DFT results

| Crystal | Space group | System | Functional | Remark | Result | experiment |
|---|---|---|---|---|---|---|
| SrWO4 | C2/c | Si substituting for W, 1 in 4 | DFT-r2SCAN | - | computed widest gap in the density of states around E_F 3.837 eV; computed energy gap between occupied and unoccupied states 0.704 eV | - |
| YGaAl6N8 | P-42m | neutral Cu interstitial, 32-atom cell | DFT-HSE06 | - | computed widest gap in the density of states around E_F 3.663 eV; computed energy gap between occupied and unoccupied states 0.000 eV | - |
| Cs1 I5 Rb4 | Immm | - | DFT-HSE06 | - | computed widest gap in the density of states around E_F 4.789 eV; computed energy gap between occupied and unoccupied states 4.789 eV | - |
| Au2 Bi2 K3 Na1 | Pm | silver on the gold site, 25% Ag | MS1 | - | computed widest gap in the density of states around E_F 0.827 eV; computed energy gap between occupied and unoccupied states 0.827 eV | - |
| cubic perovskite TlMnCl3 | Pm-3m | - | DFT-r2SCAN | - | computed widest gap in the density of states around E_F 3.667 eV; computed energy gap between occupied and unoccupied states 3.667 eV | - |
| Ba1 Hf2 O5 | C2/m | arsenic on the oxygen site (site 3 of 8), 1 in 30 | DFT-PBEsol | doubtful | computed widest gap in the density of states around E_F 1.806 eV | - |
| cubic Hf3N4 | I-43d | Pd substituting for Hf, 4.17% Pd | r2SCAN0 | doubtful: the moment doesn't fit the electron count, so bands are partly filled on this k-mesh | computed widest gap in the density of states around E_F 0.905 eV; computed energy gap between occupied and unoccupied states 0.000 eV; net magnetic moment of the simulation cell (spin only) 0.750 Bohr magnetons; largest on-site spin moment 0.480 Bohr magnetons | undoped Hf3N4 (I-43d): band gap = 2.05 eV (soft X-ray absorption and emission spectroscopy) |
| LiTl2SbCl6 | C2/m | - | DFT-HSE06 | - | computed widest gap in the density of states around E_F 3.796 eV; computed energy gap between occupied and unoccupied states 3.796 eV | - |
| Cd1 Pb5 S3 Se3 | Pmm2 | - | DFT-HSE06 | - | computed widest gap in the density of states around E_F 0.715 eV; computed energy gap between occupied and unoccupied states 0.715 eV | - |
| Cu2 Ge1 O3 | Cc | - | optB86b-vdW | - | computed widest gap in the density of states around E_F 0.209 eV; computed energy gap between occupied and unoccupied states 0.209 eV | - |
| Ge1 N1 O2 | Pm | neutral germanium vacancy (site 1 of 2), 32-atom cell | B3LYP | doubtful | computed widest gap in the density of states around E_F 2.679 eV | - |
| Na1 O6 Ru1 Sr2 | P2_1/c | - | HISS | doubtful | computed widest gap in the density of states around E_F 1.721 eV | - |
| Ca2Nb2O7 | Fd-3m | Fe substituting for Nb, 1 in 8 | PBE0 | doubtful | computed widest gap in the density of states around E_F 1.405 eV | undoped Ca2Nb2O7 (phase not stated): band gap = 4.3 eV (powder) |
| Ba3InSe4Br | Fmmm | - | optB88-vdW | - | computed widest gap in the density of states around E_F 2.216 eV; computed energy gap between occupied and unoccupied states 2.216 eV | - |
| wurtzite MgTe | - | iridium on the magnesium site, 2.78% Ir | DFT-HSE06 | - | computed widest gap in the density of states around E_F 1.696 eV; computed energy gap between occupied and unoccupied states 1.696 eV; net magnetic moment of the simulation cell (spin only) 3 Bohr magnetons; largest on-site spin moment 1.691 Bohr magnetons | undoped MgTe (β, wurtzite, P63mc): band gap = 3.49 eV (direct) |
| melilite-type Sr2CuSi2O7 | - | potassium on the strontium site, 1 in 8 | DFT-r2SCAN | - | computed widest gap in the density of states around E_F 2.583 eV; computed energy gap between occupied and unoccupied states 0.000 eV | - |